We ran GGA-PBE on the IrCuAl4 (100) surface (I422) (6.1 Å slab) and found that its specific surface energy is 1.48 J/m^2. We ran HSE06 hybrid DFT on Bi2Sb2Te5Se (Cm) and found that its computed Eg (direct) is 0.395 eV. When the RuRhAgAl (110) surface (F-43m) (4.4 Å slab) is calculated with r2SCAN meta-GGA, the computed VBM–CBM gap is 0.00 eV. When a neutral O vacancy (2-fold site) in BiVO4 (Pbcn) (48-atom cell) is calculated with HSE06 hybrid DFT, the computed E_LUMO − E_HOMO is 1.123 eV, the total spin moment ms of the cell is 2 μB and the largest local magnetic moment (spin contribution) is 0.739 μB. We ran GGA-PBE on the Ta2O5 (010) surface (Pmmn) (6.6 Å slab) and found that its specific surface energy is 0.64 J/m^2. When the wurtzite MgO (10-10) surface (8.6 Å slab) is calculated with DFT-LDA, the VBM depth below vacuum is 5.77 eV. When MgO (Fm-3m) is measured, the ionisation energy is 6.7 eV (MIES). We ran GGA-PBEsol on an atomically thin sheet of Ga2SeS (remark: doubtful) and found that its VBM depth below vacuum is 5.59 eV. When the TaWMo (11-20) surface (P3m1) (9.1 Å slab) is calculated with rev-vdW-DF2, the work function φ is 4.92 eV. When MgZn3S4 (Pmn2_1) is calculated with GGA-PBEsol, the lattice constant a is 3.832 angstrom, the lattice constant b is 13.38 angstrom, the lattice constant c is 6.249 angstrom, the ρ is 3.616 g/cm³, the avg. NN distance rNN is 2.334 angstrom and the minimum distance between any two atoms is 2.321 angstrom. We ran DFT-LDA on V_Se^0 in NaLaOSe (R3m) (28-atom cell, μi = μi(pure element)) (remark: doubtful: it includes the strain energy of another functional's geometry) and found that its ΔEf is 3.69 eV. When Li_i^0 in Si (P-1) (32-atom cell, μi = μi(pure element)) is calculated with RPBE (remark: doubtful: it includes the strain energy of another functional's geometry), the ΔEf is 0.08 eV. We ran GGA-PBEsol on HfZrGe2O8 (I-4m2) and found that its me* is 0.50 m_0. When the GaBi (100) surface (P4/nmm) (4.7 Å slab) is calculated with GGA-PBE, the computed VBM–CBM gap is 0.00 eV. We ran PBE+D3(BJ) on Y2C2IBr (Cm) and found that its average spacing between adjacent layers is 10.05 angstrom. When the Ga3AsSb2 (010) surface (Imm2) (12.9 Å slab) is calculated with GGA-PBE, the specific surface energy is 0.45 J/m^2. When the HfNi2Si2 (100) surface (I4/mmm) (7.4 Å slab) is calculated with GGA-PBEsol, the density of states within about 0.2 eV of the Fermi energy is 0.825 states/eV per atom. When V_S^0 (site 1 of 3) in Mo2S3Se (P-3m1) (supercell size: 36 atoms) is calculated with B3LYP, the computed widest gap in the density of states around EF is 0.712 eV and the computed E_LUMO − E_HOMO is 0.712 eV. Experiment gives Mo2S3Se (alloy, P63/mmc) an optical gap of 1.79 eV (1 layer, photoluminescence). We ran r²SCAN+D3(BJ) on BiAsSb2S6 (Cm) and found that its average distance from Bi to its 3 nearest neighbors is 2.593 angstrom and its average distance from As to its 3 nearest neighbors is 2.351 angstrom. When tetragonal Pt3Al (P4/mbm) is calculated with GGA-PBE (remark: doubtful: the average over energy may be far from the value at the Fermi level itself, and can even change the other way), the density of states within about 0.4 eV of the Fermi energy is 0.526 states/eV per atom. We ran DFT-LDA on a sheet of MoSeTe (P63mc) (2 layers) (remark: doubtful) and found that its E_vac − E_CBM is 3.67 eV. When SnGe3S2Se2 (Pm) is calculated with DFT-LDA, the computed Eg (direct) is 1.072 eV. When S_P in WC-type MoP (x_S = 5.56%) is calculated with DFT-LDA, the density of states within about 0.4 eV of the Fermi energy is 0.361 states/eV per atom. We ran GGA-PBE on Zr_Sn^0 in A15 Zr3Sn (32-site supercell, μ_Zr at the Zr-rich limit) (remark: doubtful: it includes the strain energy of another functional's geometry) and found that its ΔEf is -0.18 eV. We ran GGA-PBEsol on the NiCuZn2 (110) surface (Pmmm) (8.3 Å slab) (remark: doubtful) and found that its density of states within about 0.2 eV of the Fermi energy is 0.408 states/eV per atom.